In experiments on SnAuLu (F-43m), the volume is 23.58 Å³/atom (diffraction).
Task: estimate the LDA result for SnAuLu (P6$_3$mc, #186).
Answer: atomic volume 21.4 Å³ per atom

Q: What does HSE06 give for a sheet of Cd2AsBr?
A: The calculated energy band gap is 0.63 eV.

Q: What does PBEsol give for TaZrSi$_2$ (Pmn2$_1$, #31)?
A: The atomic volume is 16.1 Å³ per atom.

Q: What does r²SCAN give for BaCaNb2O6 (Amm2)?
A: The atomic volume is 13.3 Å³ per atom.

Q: What does PET-MAD-S 1.6 (machine-learned potential) give for Cs2Na2TeS (P4mm) (1 + 1 superlattice)?
A: The E$_f$ is -1.27 eV/atom.

Q: What does r²SCAN give for H$_2$CaCdO$_2$Cl$_2$ (P3m1, #156) (SL with (m, n) = (2, 2))?
A: The atomic volume is 15.5 Å³ per atom.

Q: What does HSE06 give for a nanosheet of GaSe (parallel-stacked bilayer, Se on top of Se)?
A: The calculated energy band gap is 2.67 eV.

Task: estimate the rev-vdW-DF2 result for ordered SnS0.25Se0.25Te0.5 (#6).
Answer: Sn–neighbour distance averaged over the 3 closest atoms 2.874 Å

Q: What does rev-vdW-DF2 give for a nanosheet of GeBrI (two monolayers in the same orientation, iodine above germanium)?
A: The cell parameter a is 4.130 Å, the average nearest-neighbor distance ⟨d$_{NN}$⟩ is 2.899 Å, the thickness t measured between outermost atomic centres is 10.05 Å and the interlayer separation d (center to center) is 6.670 Å.

Task: estimate the LDA result for BiNa$_2$SbS$_3$Te (Cm, #8) (SL with (m, n) = (1, 1)).
Answer: E$_f$ -0.68 eV/atom

Q: What does PBEsol give for PbSnMn$_3$V$_3$ (P$\bar{6}$m2, #187) (SL with (m, n) = (1, 1))?
A: The net magnetic moment μ is 0.33 Bohr magnetons per atom.

Q: What does LDA give for an isolated sheet of GeBiSbTe4 (180°-twisted bilayer with Te directly above non-interfacial Te) (remark: doubtful)?
A: The work function Φ is 5.42 eV.

Q: What does LDA give for SnZrSe$_2$S$_2$ (P2/m, #10) (SL with (m, n) = (2, 2))?
A: The E$_f$ is -0.99 eV/atom.

Q: What does HSE06@PBE give for a nanosheet of PtO$_2$?
A: The calculated energy band gap is 3.22 eV.

Q: What does PBEsol+D3(BJ) give for MgSn2I3Br3 (P-31m) (2 + 2 superlattice) (remark: doubtful: it includes the strain energy of another functional's geometry)?
A: The E$_f$ is -1.16 eV/atom.

Q: What does CHGNet 0.3.0+D3(BJ) (machine-learned potential) give for a nanosheet of MoSTe (2L, θ = 180°, Te atop S)?
A: The adhesion energy between the two layers is 0.523 J/m2.